| formula | space group | system | experiment | theory | remark | result |
|---|---|---|---|---|---|---|
| TiCo$_5$ | No. 216 | - | - | PBEsol+DMFT | - | largest long-lived d-shell local moment in the paramagnetic state 1.258 μB; largest instantaneous d-electron local moment 1.733 μB; quasi-particle mass in units of the bare band mass 2.415 |
| AgCuAlInSe$_4$ | No. 82 | - | - | r2SCAN | - | directionally averaged hole effective mass (harmonic mean) 0.228 m₀; arithmetic mean of the Voigt and Reuss shear moduli 20.59 GPa; E$_{Hill}$ 55.57 GPa; elastic tensor component C$_{11}$ 79.15 GPa; elastic tensor component C$_{12}$ 55.22 GPa |
| Na2ZrF6 | P-31m | - | - | RPA@r2SCAN | doubtful: it includes the strain energy of another functional's geometry | formation energy from the elements -3.5 eV atom⁻¹ |
| CoPt$_3$Al$_{12}$ | No. 123 | - | - | HSE06 | - | DOS within ~0.4 eV of E$_F$ 0.301 states/eV per atom |
| Cd2HgSe2Te | Cm | - | - | HSE06 | - | calculated direct band gap 0.779 eV |
| GaBrI$_2$ | No. 2 | at 4 gigapascals | - | rev-vdW-DF2 | - | calculated VBM–CBM gap 1.2 eV |
| TiWNbC$_3$ | No. 156 | - | - | mBEEF | - | DOS within ~0.2 eV of E$_F$ 0.353 states/eV per atom |
| Sc2Fe2Al | Immm | - | - | r2SCAN | - | longitudinal wave speed c$_L$ in a polycrystal 5.096 km s⁻¹; polycrystalline transverse sound velocity 2.482 km s⁻¹; Debye temperature Θ$_D$ from the average sound velocity 323.1 K |
| C$_8$H$_6$Br$_4$ | No. 2 | at 8 gigapascals | C8H6Br4 (P-1) at ambient pressure: volume 14.70 Å³/atom (100 K, diffraction) | rVV10 | - | volume 11 Å³/atom |
| CoPtGeSi$_3$ | No. 160 | - | - | HSE06 | - | DOS within ~0.2 eV of E$_F$ 0.154 states/eV per atom; arithmetic mean of the Voigt and Reuss shear moduli 46.48 GPa; E$_{Hill}$ 127.7 GPa; elastic tensor component C$_{11}$ 241.0 GPa; elastic tensor component C$_{12}$ 112.0 GPa; elastic tensor component C$_{13}$ 151.6 GPa |
| Ba3CaTe4 | P4/mmm | - | - | PET-OMat-S (machine-learned potential) | - | elastic tensor component C$_{44}$ 11.64 GPa; Poisson's ratio ν$_H$ in the Hill approximation 0.258; longitudinal wave speed c$_L$ in a polycrystal 3.312 km s⁻¹; polycrystalline transverse sound velocity 1.890 km s⁻¹; Debye temperature Θ$_D$ from the average sound velocity 180.0 K |
| VPt$_2$S$_6$ | No. 148 | FM | - | mBEEF | - | total magnetic moment per atom 0.1 μB per atom |
| VMoPtNi | No. 47 | - | - | MACE-MPA-0 (machine-learned potential) | - | wavenumber of the lowest-lying optical phonon at the Brillouin zone centre (negative if imaginary) 111.0 cm^-1 |
| SrCu$_2$O$_2$ | No. 141 | - | band gap 3.3 eV (298 K) | DD-r2SCANH | - | calculated VBM–CBM gap 3.5 eV |
| Hg4MnSe4Te | I-4 | - | - | PBEsol | - | volume 29 Å³/atom |
| MgYNO | No. 29 | fixed MgLaNO cell | - | HSE06 | - | calculated direct band gap 3.233 eV |
| InMnVF$_6$ | No. 149 | uniaxial strain ∥ [11-20]: -2.4% | - | HSE06 | - | maximum site-projected spin moment 4.644 μB |
| Ti$_5$Pt$_3$Ni$_2$Ge$_5$ | No. 5 | at 5 gigapascals | - | HSE06 | - | longest Ni bond length in the first coordination shell 2.449 angstrom; (V − V$_0$)/V$_0$ -2.753 % |
| Ba2Al3InO8 | P3 | - | - | PBEsol | - | formation energy from the elements -2.7 eV atom⁻¹ |
| CdH$_2$ | No. 60 | - | - | r2SCAN | - | compression modulus 57 GPa |
| YScAlN$_3$ | No. 44 | - | - | PBEsol | - | volume 11 Å³/atom |
| AuCu$_6$In | No. 187 | - | - | r2SCAN | - | cell parameter a 5.367 angstrom; lattice parameter c 4.313 angstrom; density 10.70 g cm⁻³; mean nearest-neighbour distance 2.585 angstrom |
| B3Al5Sb7As | R3m | - | - | PET-MAD-S 1.6+D3(BJ) (machine-learned potential) | - | elastic tensor component C$_{44}$ 35.20 GPa; Poisson's ratio ν$_H$ in the Hill approximation 0.261; hardness (Vickers, empirical estimate) 5.799 GPa; longitudinal wave speed c$_L$ in a polycrystal 4.997 km s⁻¹; polycrystalline transverse sound velocity 2.844 km s⁻¹; Debye temperature Θ$_D$ from the average sound velocity 326.6 K |
| In$_2$CuMnS$_4$ | No. 38 | - | - | MACE-MPA-0 (machine-learned potential) | - | formation energy from the elements -0.5 eV atom⁻¹ |
| Mo$_6$IrRh | No. 200 | - | - | MACE-MPA-0 (machine-learned potential) | - | volume 15 Å³/atom |
| C4H6N2Te3 | P21/c | - | - | PBEsol+D3(BJ) | doubtful: it includes the strain energy of another functional's geometry | formation energy from the elements 0.3 eV atom⁻¹ |
| CHBr$_3$ | No. 173 | at 3 gigapascals | - | r2SCAN+D3(BJ) | doubtful | directionally averaged hole effective mass (harmonic mean) 0.982 m₀ |
| ScMnPt$_2$ | No. 123 | -2.4% equibiaxial strain in (001) | - | SevenNet-0 (machine-learned potential) | - | elastic strain energy 6.431 meV per atom; average in-plane normal stress (+ tensile, − compressive) -2.944 GPa |
| Ca2Mg3Cu2 | C2/m | - | - | AM05 | doubtful: it includes the strain energy of another functional's geometry | formation energy from the elements 0.0 eV atom⁻¹ |
| PtNi8 | I4/mmm | - | - | EAM (force field) | - | arithmetic mean of the Voigt and Reuss shear moduli 80.72 GPa; E$_{Hill}$ 212.7 GPa; elastic tensor component C$_{11}$ 326.1 GPa; elastic tensor component C$_{12}$ 92.22 GPa; elastic tensor component C$_{13}$ 164.4 GPa; elastic tensor component C$_{33}$ 256.3 GPa |
| molybdenum monocarbide | No. 194 | - | MoC (phase not stated): formation enthalpy -8.368 kJ/mol (298 K) | PBEsol | - | formation energy from the elements -0.1 eV atom⁻¹ |
| Cu$_3$Fe$_2$Co | No. 6 | - | - | mTASK | - | DOS within ~0.2 eV of E$_F$ 0.520 states/eV per atom; spin polarisation in the vicinity of the Fermi level -49.08 %; maximum site-projected spin moment 2.925 μB |